First-principles data

PBE force theorem predicts that YCo5 (Imma) (transition: Curie) has a force-theorem Weiss temperature of 1277 K, a magnon bandwidth W (force theorem) of 628 meV and a spin-wave stiffness D from the magnetic force theorem of 640 meV Å².
PBEsol gives MoVKO<sub>6</sub> (P2<sub>1</sub>) a formation enthalpy of -2.21 eV atom⁻¹.
r2SCAN+rVV10 predicts that AlGaTlF<sub>7</sub> (C2/m) has a volume of 13.2 Å^3/atom.
r2SCAN predicts that Rb3MnFeSe4 (Cmm2) has a formation enthalpy of -1.12 eV atom⁻¹.
r2SCAN+rVV10 predicts that Si<sub>2</sub>O<sub>3</sub>ClF (P1) has a D<sub>calc</sub> of 2.03 g/cc, an energy relative to competing phases of 28 meV atom⁻¹ and a cohesive energy of 5.72 eV atom⁻¹.
r2SCAN+U+rVV10 predicts that NiO<sub>4</sub>H<sub>4</sub> (Aea2) has a D<sub>calc</sub> of 3.58 g/cc and an energy relative to competing phases of 136 meV atom⁻¹.
r2SCAN+rVV10 gives HfBF (P-3m1) a formation enthalpy of -2.09 eV atom⁻¹.
r2SCAN+rVV10 predicts that YKF<sub>4</sub> (I4<sub>1</sub>/amd) has a volume of 14.8 Å^3/atom. When YKF4 (P32) is measured, the volume is 15.83 Å³/atom (293 K, diffraction).
r2SCAN+D4 gives AsTeCl (P-3m1) a formation enthalpy of -0.36 eV atom⁻¹.
HSE06 gives Li<sub>2</sub>PdC<sub>2</sub>O<sub>6</sub> (P-1) a calculated smallest valence-to-conduction band separation at the same k-point of 3.98 eV, a D<sub>calc</sub> of 3.16 g/cc and an energy relative to competing phases of -4 meV atom⁻¹.
HSE06 gives HgP2N4 (I-4) a calculated smallest valence-to-conduction band separation at the same k-point of 4.41 eV.
PBE gives Pt<sub>5</sub>Sc<sub>3</sub> (Cmmm) a net spin moment of 0.00 μB/atom.
r2SCAN+rVV10 predicts that monoclinic K₂CuTaS₄ (C2) has a net spin moment of 0.00 μB/atom.
PBE gives Ir<sub>6</sub>Ta<sub>7</sub>B<sub>7</sub> (P-6) a D<sub>calc</sub> of 16.57 g/cc, an energy relative to competing phases of 71 meV atom⁻¹, a cohesive energy of 7.90 eV atom⁻¹ and a total density of states (TDOS) at E<sub>F</sub> of 0.46 per eV per atom.
r2SCAN gives RhNaSe<sub>2</sub> (P-3m1) a D<sub>calc</sub> of 5.77 g/cc and a cohesive energy of 3.75 eV atom⁻¹.
r2SCAN predicts that CuN<sub>2</sub>O<sub>6</sub> (C2/c) has a max. atomic moment of 0.64 μ_B, a μ<sub>0M</sub> of 0.00 T and an energy of the lowest non-ferromagnetic order relative to the ferromagnetic state of -37 meV per magnetic atom.
r2SCAN gives MnLi<sub>2</sub>F<sub>5</sub> (C2/c) a max. atomic moment of 3.24 μ_B, a μ<sub>0M</sub> of 0.00 T and an energy of the lowest non-ferromagnetic order relative to the ferromagnetic state of -12 meV per magnetic atom.
r2SCAN gives Nb<sub>2</sub>Ca<sub>2</sub>O<sub>7</sub> (Fd-3m) a D<sub>calc</sub> of 4.42 g/cc and a cohesive energy of 6.52 eV atom⁻¹. As measured, Nb2Ca2O7 (P21) has a density of 4.39 g/cm³.
r2SCAN predicts that MnHF (Pmn2<sub>1</sub>) has a net spin moment of 0.00 μB/atom.
linear response in PBEsol gives Rh<sub>3</sub>LaB<sub>2</sub> (P6/mmm) an electron-phonon coupling strength of 0.74. Measurements on it find an electron–phonon coupling constant of 0.43 (hexagonal kagome-layered structure, by McMillan's formula, heat capacity with McMillan formula).
r2SCAN predicts that Ru<sub>2</sub>ScC<sub>2</sub> (Pbcm) has a D<sub>calc</sub> of 7.95 g/cc, an energy relative to competing phases of 316 meV atom⁻¹, a cohesive energy of 6.37 eV atom⁻¹ and a total density of states (TDOS) at E<sub>F</sub> of 0.50 per eV per atom.
r2SCANh gives cubic CuB₆S₃ (F4₁32) a calculated smallest valence-to-conduction band separation at the same k-point of 1.94 eV and a D<sub>calc</sub> of 2.84 g/cc.
r2SCAN predicts that Pt2CuZn (R-3m) (no spin) has a volume of 13.7 Å^3/atom.
r2SCAN predicts that Mn<sub>2</sub>LaBaO<sub>6</sub> (R-3) has a net spin moment of 0.40 μB/atom. Experimentally, Mn2LaBaO6 (A-site ordered perovskite, tetragonal, P4/mmm) has a saturation moment per atom of 0.6 μB (in 5 T field, magnetization).
r2SCAN predicts that SnLa<sub>2</sub>O<sub>2</sub>S<sub>3</sub> (Pnma) has a net spin moment of 0.00 μB/atom.
r2SCAN gives ordered Mg<sub>0.5</sub>Zn<sub>0.5</sub>S (Pmc2<sub>1</sub>) a formation enthalpy of -1.30 eV atom⁻¹.
r2SCAN+U gives CrCdLiF<sub>6</sub> (P-31c) a D<sub>calc</sub> of 4.43 g/cc and an energy relative to competing phases of -17 meV atom⁻¹.
r2SCAN predicts that FeMn<sub>3</sub>Sb<sub>4</sub> (P6<sub>3</sub>/mmc) has a D<sub>calc</sub> of 7.03 g/cc, an energy relative to competing phases of 63 meV atom⁻¹, a cohesive energy of 3.18 eV atom⁻¹ and a total density of states (TDOS) at E<sub>F</sub> of 0.59 per eV per atom.
PBE predicts that TiNaCs<sub>2</sub>Cl<sub>6</sub> (Fm-3m) has a max. atomic moment of 0.80 μ_B, a μ<sub>0M</sub> of 0.04 T and an energy of the lowest non-ferromagnetic order relative to the ferromagnetic state of 2 meV per magnetic atom.
a Pourbaix diagram (r2SCAN, with tabulated energies of ions and oxides) predicts that ZnTbRbTe<sub>3</sub> (Cmcm) has a peak proportion of atoms other than oxygen and hydrogen passing into solution or the gas phase in the −0.7 to 0.7 V window at pH 7 of 67 %, a volume ratio of oxygen-containing solid products to the parent phase at its least stable potential between −0.7 and 0.7 V at pH 7 of 0.6 and a worst-case Pourbaix instability (pH = 7, E = −0.7 to 0.7 V) of 1.53 eV atom⁻¹.
r2SCAN linear response, mean field predicts that OsNiO<sub>4</sub> (P2/c) (transition: Curie) has a linear-response mean-field estimate of the Curie point of 702 K.
r2SCAN predicts that RuTi<sub>4</sub> (I4/m) has a formation enthalpy of -0.33 eV atom⁻¹.